orthorhombic O<sub>4</sub>SnSr<sub>2</sub> (space group Cmce), Nb incorporated on the Sn sublattice (Nb<sub>Sn</sub>), on 1 of 4 sublattice sites / hybrid DFT (HSE06) / computed widest gap near the Fermi level 3.510 eV / computed gap between filled and empty levels 1.400 eV / net spin moment of the cell 1 μB / largest spin moment on one atom 0.750 μB; vs experimental value: undoped O4SnSr2 (Cmce): optical gap 4.6 eV (roughly, at an unstated temperature, by optical absorption)
trigonal Ag<sub>5</sub>Cu (space group P-3m1), Pt incorporated on the Cu sublattice (Pt<sub>Cu</sub>), on 1 of 4 sublattice sites / TM (remark: doubtful: it includes the strain energy of another functional's geometry) / substitution energy -0.46 eV